Calculated properties

Sr4BiAsO in I4mm by r2SCAN+rVV10 -> B_0 45 GPa
β-hafnium nitride bromide by r2SCAN+rVV10 -> B_0 58 GPa
Ru3Sn7 in Im-3m by DFT (r2SCAN) -> B_0 120 GPa; vs experimental value: bulk modulus = 118.1 GPa (powder, synchrotron X-ray diffraction in a diamond anvil cell below 8 GPa)
(O2)Zn2F5 in #65 by DFT (r2SCAN) -> B_0 86 GPa
VPd9In2 in #123 by DFT (r2SCAN) -> B_0 165 GPa
Mn5S8 in #12 by DFT (r2SCAN) -> B_0 42 GPa
TiNiPtGa in #119 by DFT (r2SCAN) -> B_0 192 GPa
BaMg2IrAl in #123 by DFT (r2SCAN) -> B_0 60 GPa
Sr3HfGe2O9 in P-3m1 by DFT (r2SCAN) -> B_0 184 GPa
Ca4Al2N in I41/amd by DFT (r2SCAN) -> B_0 49 GPa
RhTe6Cl3 in #167 by r2SCAN+rVV10 -> B_0 25 GPa
Ba2ZrO3 in #71 by DFT (r2SCAN) -> B_0 83 GPa
PdAg6Au in #123 by DFT (r2SCAN) -> B_0 118 GPa
CuCoSiS4 in Imma by DFT (r2SCAN) -> B_0 116 GPa
CuInHfSe3 in P21/m by DFT (r2SCAN) -> B_0 37 GPa
TaTeCl9 in #2 by r2SCAN+rVV10 -> B_0 13 GPa
RbSmSe2 in #166 by r2SCAN+rVV10 -> B_0 40 GPa
ZnAl7 in #225 by DFT (r2SCAN) -> B_0 92 GPa
La2Ru2Ge in #15 by DFT (r2SCAN) -> B_0 95 GPa
MgMn(SeO4)2 in I-4m2 by r2SCAN+U -> B_0 94 GPa
Co4Rh in #87 by DFT (r2SCAN) -> B_0 210 GPa
Ag6AuZn5 in #71 by DFT (r2SCAN) -> B_0 110 GPa
LaPdPb in #189 by DFT (r2SCAN) -> B_0 80 GPa
FePd4Au in #47 by DFT (r2SCAN) -> B_0 178 GPa
Ba6Pt2S in R-3 by DFT (r2SCAN) -> B_0 16 GPa
BaAg2Nb2O7 in #44 by DFT (r2SCAN) -> B_0 124 GPa
CoNiPt4 in #123 by DFT (r2SCAN) -> B_0 242 GPa
YFeRu in Imma by DFT (r2SCAN) -> B_0 130 GPa
Ni2Ta9S6 in #189 by DFT (r2SCAN) -> B_0 141 GPa
Ni4Ga3Si in #146 by DFT (r2SCAN) -> B_0 174 GPa
Ba3YBi2O9 in #164 by DFT (r2SCAN) -> B_0 124 GPa
Cu3Al in #223 by DFT (r2SCAN) -> B_0 147 GPa